Calculated properties

Q: What does DFT-r2SCAN give for LiSrFeAs2 [P3m1]?
A: The enthalpy of formation is -0.72 eV/atom.

Task: estimate the DFT-r2SCAN result for Mn3Ni4Ga [P4/mmm].
Answer: enthalpy of formation -0.32 eV/atom

Q: What does DFT-r2SCAN give for Heusler MnCo2Ge?
A: The enthalpy of formation is -0.27 eV/atom.
Experimentally, it has a formation enthalpy of -127 kJ/mol (give or take 0.031, at 298 K, by direct synthesis calorimetry).

Q: What does r2SCAN+U give for FeMnLaO6 [No. 149]?
A: The enthalpy of formation is -2.17 eV/atom.

Q: What does DFT-r2SCAN give for CrNd2O4 [No. 139]?
A: The enthalpy of formation is -3.16 eV/atom.

Task: estimate the DFT-r2SCAN result for Co3SrO4 [No. 121].
Answer: enthalpy of formation -1.54 eV/atom

Q: What does DFT-r2SCAN give for PtFe6MnN2 [No. 225]?
A: The enthalpy of formation is -0.14 eV/atom.

Q: What does DFT-r2SCAN give for Ag6Mo2O7ClF3 [P3m1]?
A: The enthalpy of formation is -1.40 eV/atom.